Calculated properties

DFT (PBE) predicts that Hf4PtSi3 (space group Pm) (under biaxial strain of +1.5% in the (001) plane) has an a-axis lattice constant of 5.394 Å, a lattice parameter b of 3.868 Å, a cell parameter along the c axis of 6.978 Å, a mass per unit volume of 11.33 g/cm3, a mean distance to the closest neighbouring atom of 2.633 Å and a minimum distance from Hf to its nearest neighbors of 2.745 Å.
DFT (PBEsol) gives SiO2 (space group Ima2) ((001) biaxial strain, ε∥ = +1.5%, ε⊥ = 0) an elastic strain energy of 2.769 meV/atom and an average in-plane stress (tensile positive) of 1.863 GPa.
PET-OMAD-S (machine-learned potential) gives K6Si2O7 (space group P21/c) (uniaxial strain ε = +2.4% along [010]) an average volume per atom of 17 Å³ per atom. Experimentally, unstrained K6Si2O7 (P21/c) has a volume of 17.05 Å³/atom (diffraction).
HSE06@PBE predicts that tetragonal AgNbO3 (under biaxial strain of +2% in the (001) plane) has a calculated lowest direct bandgap of 2.913 eV. Experimentally, unstrained AgNbO3 (Pbcm) has a band gap of 2.8 eV (polycrystal, UV-vis absorption).
MS2 gives Pb2CrMoO8 (space group I-4m2) (remark: doubtful) a calculated lowest direct bandgap of 2.097 eV.
PET-OMat-S (machine-learned potential) gives Zn3SeTe2 (space group Immm) a lowest ω_opt(Γ) (< 0 if imaginary) of -69.69 cm⁻¹.
GW (G0W0@PBE) predicts that MoSeTe (space group P-6m2) (remark: doubtful) has a calculated lowest direct bandgap of 1.076 eV.
MACE-MPA-0 (machine-learned potential) predicts that D03 TaW3 has an average volume per atom of 17 Å³ per atom.
SevenNet-0 (machine-learned potential) gives Mg2AuCd (space group Fm-3m) an average volume per atom of 19 Å³ per atom.
LDA (VWN) gives ordered RbCaCl2.5Br0.5 (space group Cmmm) a calculated band gap of 4.4 eV.
DFT-LDA predicts that TaIrAl2 (space group I-4m2) has a density of states at the Fermi energy of 0.572 states/eV per atom and a mean Fermi velocity ⟨vF⟩ of 3.501 10⁵ m/s.
DFT-LDA predicts that ordered MgS0.5Se0.5 (space group P4/mmm) (uniaxial strain ε = +1.5% along [110]) has a reciprocal of the direction-averaged inverse hole effective mass of 0.389 m_0.
PET-OMat-S (machine-learned potential) predicts that SnGe6Pb (space group P3m1) has an E_form of 0.1 eV per atom.
SevenNet-l3i5+D3(BJ) (machine-learned potential) predicts that InAlO3 (space group R3m) (uniaxial strain ε = +0.8% along [0001]) has an elastic strain energy of 0.525 meV/atom and a σ (uniaxial, tension positive) of 1.905 GPa.
PET-OMat-S (machine-learned potential) gives hexagonal Na3Sb (space group P63/mmc) (uniaxial strain ε = +1% along [1-100]) (remark: without LO-TO splitting) an ω_max(Γ) of 190 cm⁻¹.
DFT (PBEsol) predicts that hcp Pd (space group P63/mmc) has a lowest ω_opt(Γ) (< 0 if imaginary) of 71.72 cm⁻¹.
DFT (PBEsol) gives CoPd2NiGe4 (space group Pm) (under biaxial strain of +1% in the (001) plane) a longest center-to-vertex distance in the Co coordination polyhedron of 2.952 Å and an εzz (z normal to the (001) plane) of -1.112 %.
DFT (PBE) predicts that FeCo3B4 (space group Pm) (+1.5% uniaxial strain along [001]) has a longest center-to-vertex distance in the B coordination polyhedron of 1.825 Å and an average lateral strain of -0.459 %.
SevenNet-0 (machine-learned potential) predicts that GeHfO4 (space group P21/m) has an average volume per atom of 18 Å³ per atom. In experiments on GeHfO4 (I41/a), the volume is 10.34 Å³/atom (diffraction).
vdW-DF-C09 gives ordered Ta0.5Nb0.5P (space group P3m1) an average volume per atom of 19 Å³ per atom.
DFT (PBE) predicts that cubic perovskite KNiF3 (space group Pm-3m) has a largest atomic spin magnetic moment of 1.557 μ_B. Experimentally, it has an ordered moment of 1.9 μB (perovskite, for Ni, neutron diffraction).
DFT (PBEsol) predicts that Cs2AgTaS4 (space group Fddd) (uniaxial strain ε = +1% along [001]) has an average volume per atom of 32 Å³ per atom. In experiments on unstrained Cs2AgTaS4 (Fddd), the volume is 32.40 Å³/atom (diffraction).
PBEsol+U gives GdZnTl (space group P63/mmc) (remark: doubtful) a D(E) averaged from about 0.2 eV below to about 0.2 eV above EF of 0.467 states/eV per atom and a DOS spin polarization near EF of -16.31 %.
DFT (PBEsol) predicts that ordered W1.5Mo0.5Ru (space group Amm2) (pressurized to 8 GPa) has a longest center-to-vertex distance in the Ru coordination polyhedron of 2.815 Å and a ΔV/V of -2.416 %.